First-principles data

compound, space group, system, experiment, functional, remark, result
trigonal RbSi, P3m1, -, "RbSi (P-43n): volume = 34.66 Å³/atom (293 K, diffraction)", vdW-DF, -, volume 38 Å³ per atom
Ru5Ir, P-62m, -, -, PET-MAD-S 1.6 (machine-learned potential), -, shear modulus (Hill average) 156.5 GPa; Young's modulus (Hill average) 392.6 GPa; elastic constant C11 484.2 GPa; elastic constant C12 154.6 GPa; elastic constant C13 140.2 GPa; elastic constant C33 566.4 GPa
orthorhombic Si₃C, Imm2, -3% (001) biaxial strain, -, WC, -, computed band gap 0.0 eV
cubic NbTi₂, Fd3̄m, -, -, SevenNet-l3i5 (machine-learned potential), -, longitudinal speed of sound in a polycrystal 4.498 km/s; transverse speed of sound in a polycrystal 1.634 km/s; elastic Debye temperature 212.3 K
hexagonal Cr₂AlB, P6₃/mmc, +0.8% strain applied along the [112̄0] axis, -, HSE06, -, lowest optical phonon at the zone centre (negative if imaginary) 139.7 cm⁻¹
rhombohedral ZrOHI, R3̄m, at 4 GPa, -, r²SCAN+D3(BJ), -, lattice constant a 3.595 Å; lattice constant c 31.97 Å; density 6.546 g/cm³; mean distance to the nearest neighbour 2.299 Å; shortest distance from H to its first shell of neighbours 2.092 Å; longest distance from H to its first shell of neighbours 2.315 Å
orthorhombic InGaPSb, P222₁, -, -, PET-OMAD-S (machine-learned potential), -, shear modulus (Hill average) 26.52 GPa; Young's modulus (Hill average) 68.67 GPa; Poisson's ratio (Hill average) 0.295; Vickers hardness (empirical estimate) 4.004 GPa; longitudinal speed of sound in a polycrystal 4.176 km/s; transverse speed of sound in a polycrystal 2.252 km/s
orthorhombic Zr₆Mn₂FeRh₃, Cmmm, -, -, r2SCAN, -, density 8.440 g/cm³; mean distance to the nearest neighbour 2.772 Å; lattice constant a 4.566 Å; lattice constant b 13.69 Å; lattice constant c 6.432 Å; mean distance from Mn to its 8 nearest neighbours 2.757 Å
monoclinic Cu₅Au, C2/m, constrained to the Cu₅In lattice, -, HSE06, -, computed band gap 0.0 eV
tetragonal Pd₂AgZn, P4/mmm, -, -, r2SCAN, without LO-TO splitting, top optical phonon 213 cm⁻¹
tetragonal ordered AlP₀.₂Sb₀.₈, I4̄, +2.4% (001) biaxial strain, -, r2SCAN, -, lowest optical phonon at the zone centre (negative if imaginary) 89.61 cm⁻¹; mean lattice thermal conductivity at 300 K 31.16 W/(m K); lattice thermal conductivity across the c axis at 300 K 31.88 W/(m K); lattice thermal conductivity along the c axis at 300 K 29.73 W/(m K); mean lattice thermal conductivity at 300 K with a single isotope of each element 31.88 W/(m K)
Zn3Al, Pm-3m, -, -, PBEsol, -, density of states within about 0.4 eV of the Fermi level 0.310 states/eV per atom; highest zone-centre vibration of the computed cell 243.8 cm⁻¹
tetragonal SrLa₂, I4/mmm, -, -, vdW-DF3-opt2, -, density of states within about 0.2 eV of the Fermi level 1.165 states/eV per atom; mean Fermi velocity 2.889 10⁵ m/s
tetragonal Ti₂ZnSn, I4̄m2, -, -, PET-OMat-S (machine-learned potential), -, shear modulus (Hill average) 41.27 GPa; Young's modulus (Hill average) 109.5 GPa; elastic constant C11 149.6 GPa; elastic constant C12 128.0 GPa; elastic constant C13 52.97 GPa; elastic constant C33 183.7 GPa
cubic ordered Mg₀.₇₅Hg₀.₂₅Se, P4̄3m, -, -, PET-OMAD-S (machine-learned potential), -, shear modulus (Hill average) 12.19 GPa; Young's modulus (Hill average) 33.64 GPa; highest zone-centre vibration of the computed cell 286.8 cm⁻¹; energy of mixing from MgSe and HgSe in the F-43m structure 7.842 meV/atom; Poisson's ratio (Hill average) 0.380; longitudinal speed of sound in a polycrystal 3.714 km/s
tetragonal Zr₂TiSn, P4/mmm, -, -, SCAN+rVV10, -, density of states within about 0.2 eV of the Fermi level 1.121 states/eV per atom; mean Fermi velocity 2.716 10⁵ m/s